DFT results

Task: estimate the PET-MAD-S 1.6 (machine-learned potential) result for ordered ZnS<sub>0.8</sub>Se<sub>0.2</sub> (space group Imm2).
Answer: bulk modulus 72 GPa

Q: What does PET-MAD-S 1.6 (machine-learned potential) give for a neutral Si-site vacancy (site 3 of 4) in PtPd<sub>2</sub>NiSi<sub>4</sub> (space group Pm) (32-atom supercell, referenced to the pure elements)?
A: The formation energy E<sub>f</sub> is 0.98 eV.

Experimentally, the (110) surface of GaP (F-43m) has an ionisation energy of 5.98 eV (single crystal, (110) face, 1x1 surface).
Q: What does HSE06@PBE give for the (110) surface of zinc-blende GaP (space group F-43m) (3.9 Å film)?
A: The ionization potential (IP) is 6.08 eV.

Q: What does DFT-PBEsol give for ordered RbMg<sub>0.5</sub>Zn<sub>0.5</sub>F<sub>3</sub> (space group P4/mmm)?
A: The a is 4.083 Å, the unit-cell parameter c is 8.166 Å, the volumetric mass density is 4.570 g/cc, the mean nearest-neighbour (NN) spacing is 2.203 Å and the average nearest-neighbor distance around Mg (CN = 6) is 2.034 Å.

Task: estimate the r2SCAN+rVV10 result for a sheet of ZrSe3 (space group P21/m) (2 layers).
Answer: electron affinity 5.38 eV

Q: What does PBE+D3(BJ) give for SnGeS4 (space group P2/m) (remark: without LO-TO splitting)?
A: The ω<sub>max</sub>(Γ) is 361 cm⁻¹.

Task: estimate the PW91 result for Cd<sub>3</sub>Hg<sub>3</sub>Se<sub>2</sub>Te<sub>4</sub> (space group P3m1).
Answer: calculated electronic gap between occupied and empty levels 0.000 eV

Experimentally, CaO (Fm-3m) has a mean surface energy of 1.31 J/m² (heat of solution).
Task: estimate the MACE-MPA-0 (machine-learned potential) result for a rock-salt quicklime(1 1 0) slab (8.6 Å slab).
Answer: γ<sub>surf</sub> 1.48 J/m²

Task: estimate the DFT-PBE result for a 2D form of ordered Sn<sub>0.25</sub>Ge<sub>0.75</sub>S<sub>0.375</sub>Se<sub>0.625</sub>.
Answer: electron affinity 3.67 eV

When LaFeSi (P4/nmm) is measured, the work function is 3.2 eV (powder).
Q: What does DFT-PBE give for the (100) surface of LaFeSi (space group P4/nmm) (8.1 Å film) (remark: doubtful)?
A: The work function φ is 2.81 eV.

Q: What does DFT-PBE give for a Si<sub>4</sub>C<sub>3</sub>Ge(0 1 0) slab (space group Cm) (4.8 Å slab)?
A: The mean nearest-neighbour (NN) spacing is 1.914 Å, the slab thickness between the outermost nuclei is 4.700 Å and the smallest interatomic separation is 1.788 Å.

Task: estimate the PET-OMat-S (machine-learned potential) result for an ordered AlAs<sub>0.5</sub>Sb<sub>0.5</sub>(11-20) slab (space group P3m1) (6.3 Å slab).
Answer: γ<sub>surf</sub> 0.52 J/m²